monoclinic In6S7 [P21/m, no. 11], (001)-plane biaxial strain: -0.75%
functional: MACE-MPA-0 (machine-learned potential)
volume: 24 Å^3/atom
measured: unstrained In6S7 (P21/m): volume = 22.86 Å³/atom (diffraction)

trigonal In4Al2P3As3 [P3m1, no. 156]
functional: GFN1-xTB (tight binding)
volume: 25 Å^3/atom

hexagonal Al4SiC4
functional: HSE06
volume: 11 Å^3/atom
measured: volume = 11.20 Å³/atom (298 K, diffraction)

monoclinic C14H10N4S4 [C2/m, no. 12]
functional: r2SCAN+D3(BJ)
volume: 11 Å^3/atom

tetragonal MoCr7 [I4/mmm, no. 139], pressurized to 6 GPa
functional: PBEsol
volume: 11 Å^3/atom

monoclinic CoPtCu5 [Cm, no. 8], (001)-plane biaxial strain: -1%
functional: PET-OMat-S (machine-learned potential)
volume: 12 Å^3/atom

C12H14Cl2N2O8 [P-1], at 4.5 GPa
functional: HSE06+D3
volume: 8 Å^3/atom
measured: C12H14Cl2N2O8 (P-1) at ambient pressure: volume = 10.17 Å³/atom (120 K, diffraction)

triclinic La4AlGa3O12 [P-1, no. 2]
functional: PET-OMat-S (machine-learned potential)
volume: 12 Å^3/atom

monoclinic Cu3AgZn2Si2Te8 [C2, no. 5]
functional: PBEsol
volume: 27 Å^3/atom

monoclinic HfSnSe2Te2 [Pm, no. 6], (001)-plane biaxial strain: -1%
functional: r2SCAN+D3(BJ)
volume: 29 Å^3/atom

trigonal MoSnPtS6 [P3m1, no. 156]
functional: rev-vdW-DF2
volume: 20 Å^3/atom

hexagonal Co3Cu [P-6m2, no. 187]
functional: PET-OMat-S (machine-learned potential)
volume: 11 Å^3/atom

BaGa2P2O7 [R32]
functional: N12
remark: doubtful: the cell's symmetry or starting geometry may have kept it from a lower structure
volume: 17 Å^3/atom

zinc-blende BeS, (111)-plane biaxial strain: +0.75%
functional: WC
volume: 14 Å^3/atom

hexagonal La2O2S
functional: LDA
volume: 19 Å^3/atom
measured: volume = 19.70 Å³/atom (diffraction)

monoclinic CuBi2S3F [P21/m, no. 11]
functional: PBEsol
volume: 20 Å^3/atom

tetragonal Ta4VW5 [P4/mmm, no. 123]
functional: r2SCAN+rVV10
volume: 16 Å^3/atom

trigonal Pt2Al3 [P-3m1, no. 164], uniaxially strained by -2% along [11-20]
functional: PBEsol
volume: 16 Å^3/atom

hexagonal GdHgGa [P63/mmc, no. 194], uniaxially strained by +2% along [1-100]
functional: PET-OMat-S (machine-learned potential)
volume: 23 Å^3/atom

orthorhombic Co5Al6 [Immm, no. 71], uniaxially strained by +0.8% along [100]
functional: HSE12s
volume: 12 Å^3/atom

rhombohedral Ba4BiO6 [R-3c, no. 167]
functional: MACE-MPA-0 (machine-learned potential)
volume: 20 Å^3/atom

tetragonal Pt4S [P-421c, no. 114], pressurized to 5 GPa
functional: rMS-RPBEl
volume: 15 Å^3/atom

rhombohedral ZnAlPSe [R3m, no. 160]
functional: r2SCAN+SOC
volume: 21 Å^3/atom

monoclinic Sn6CSe2 [C2/m, no. 12]
functional: r²SCAN
volume: 25 Å^3/atom